Simulation summary

Formula; Space group; Case; Functional; Remark; Result; expt.
anatase (O2Ti); -; -0.75% uniaxial strain along [100]; DFT (PBEsol); without LO-TO splitting; top optical phonon 631 cm-1; unstrained O2Ti (anatase, I41/amd): highest zone-centre phonon 639 cm⁻¹ (powder, Raman)
CHf2S; R-3m, rhombohedral; -; HSEsol; -; "density of states within about 0.2 eV of the Fermi level 0.243 states/eV per atom; mean Fermi velocity 4.747 10⁵ m/s"; -
Ni4SeTe3; R3m; -; hybrid DFT (HSE06); -; volume 21.0 Å³/atom; -
Al2GeS; I-42d, tetragonal; -1.5% biaxial strain in the (110) plane, other dimensions held; DFT (LDA); without LO-TO splitting; top optical phonon 407 cm-1; -
CuLi3Ni8; P-3m1, trigonal; -; mBEEF; doubtful: it includes the strain energy of another functional's geometry; energy of mixing from Ni2Cu and Ni2Li in the P-3m1 structure -42.99 meV/atom; -
AgGaZr4; I422, tetragonal; -1.6% uniaxial strain along [100]; hybrid DFT (HSE06); -; calculated band gap 0.00 eV; -
FHgRb; P4/nmm, tetragonal; -; DFT (PBEsol); -; calculated smallest direct gap 1.403 eV; -
Al2CS; P-4m2, tetragonal; -; PET-OMAD-S+D3(BJ) (machine-learned potential); -; volume 14.8 Å³/atom; -
AgS2Y; I4_1/amd, tetragonal; -; AM05; -; hole mass (harmonic mean over directions) 0.484 m_e; -
Fe3Pt6ScZr2; C2/m, monoclinic; -; DFT (LDA); -; "density of states within about 0.4 eV of the Fermi level 0.756 states/eV per atom; spin polarisation near the Fermi level -78.89 %; largest spin moment on one atom 2.284 μB"; -
SrGeTeO6; P312; -; r2SCAN+D3(BJ)-ATM; -; energy of formation -2.01 eV/atom; -
CoPTi2; Amm2, orthorhombic; -; vdW-DF-cx; -; volume 13.5 Å³/atom; -
CdMgN2Sr; I4mm, tetragonal; -; MACE-MPA-0 (machine-learned potential); without LO-TO splitting; top optical phonon 636 cm-1; -
Ca2Cl6Sr; P-62m, hexagonal; -; MACE-MPA-0+D3(BJ) (machine-learned potential); -; energy of formation -2.64 eV/atom; -
Rh3NiGa2; Cmmm; -; DFT (LDA); -; "density of states within about 0.2 eV of the Fermi level 1.001 states/eV per atom; spin polarisation near the Fermi level -19.33 %; largest spin moment on one atom 0.358 μB"; -
Ca2CuO3; Immm; -; DFT (PBEsol); without LO-TO splitting; top optical phonon 655 cm-1; highest zone-centre phonon 670 cm⁻¹ (powder, FTIR transmission)